At the DFT-PBEsol level, AuCdPd4W2 (R-3m) (periodic 2/2 multilayer) shows a V/N of 16 Å³ per atom.

According to MACE-MPA-0 (machine-learned potential), PtPdLa2Ge4 (Amm2) (periodic 1/1 multilayer) has a V/N of 22 Å³ per atom.

At the SOGGA level, AgPdRhZr (Pmmm) shows a V/N of 16 Å³ per atom.

At the MACE-MPA-0 (machine-learned potential) level, Co2Mn (Fd-3m) shows a V/N of 12 Å³ per atom.

According to DFT-PBEsol, InAlRh2 (R-3m) (periodic 4/4 multilayer) has a V/N of 15 Å³ per atom.

According to PET-OMAD-S (machine-learned potential), Ta4VW (Pmmm) (2 + 2 superlattice) has a V/N of 17 Å³ per atom.

According to DFT-PBEsol, Ni6VTa (P21/m) (periodic 2/2 multilayer) has a V/N of 11 Å³ per atom.

At the DFT (r2SCAN) level, Al2Ni4IrRuC (P4mm) (periodic 1/1 multilayer) shows a V/N of 12 Å³ per atom.

At the DFT (r2SCAN) level, Al2MgSe4 (I-4) shows a V/N of 25 Å³ per atom.

At the MACE-MPA-0 (machine-learned potential) level, Al3ZrHf (Cc) (periodic 2/2 multilayer) shows a V/N of 18 Å³ per atom.

According to DFT (r2SCAN), Al2PdNiMg4 (P-6m2) (periodic 3/3 multilayer) has a V/N of 17 Å³ per atom.

According to BLYP, AlReSi (P4/nmm) has a V/N of 14 Å³ per atom.

According to DFT (r2SCAN), RuCo2Cr (I-4m2) has a V/N of 11 Å³ per atom.

At the PET-OMAD-S (machine-learned potential) level, NbAsP (Cm) shows a V/N of 17 Å³ per atom.

According to PET-OMat-S+D3(BJ) (machine-learned potential), Y2CSe (R3m) has a V/N of 20 Å³ per atom.

At the DFT-PBEsol level, CdMgC3 (P2/c) (periodic 2/2 multilayer) shows a V/N of 12 Å³ per atom.

At the DFT-PBEsol level, Zn2CdSb2 (P-3m1) shows a V/N of 23 Å³ per atom.

At the DFT-PBEsol level, CsKCAs2 (Cm) (3 + 3 superlattice) shows a V/N of 35 Å³ per atom.

At the DFT (LDA) level, SnHf2 (I4/mmm) shows a V/N of 21 Å³ per atom.

At the PET-MAD-S 1.6 (machine-learned potential) level, Y3GaN (Pm-3m) shows a V/N of 21 Å³ per atom.

At the PET-OMat-S (machine-learned potential) level, Sc3C (R-3m) shows a V/N of 20 Å³ per atom.

At the EAM (force field) level, Ag5Pt (P4/mmm) shows a V/N of 16 Å³ per atom.

According to PET-OMat-S (machine-learned potential), Pt6PdCoSi2Ge2 (Pm) (periodic 1/1 multilayer) has a V/N of 15 Å³ per atom.

At the TPSSh level, GeS2 (germanium disulfide) (I-42d) shows a V/N of 24 Å³ per atom. When it is measured, the volume is 22.88 Å³/atom (diffraction).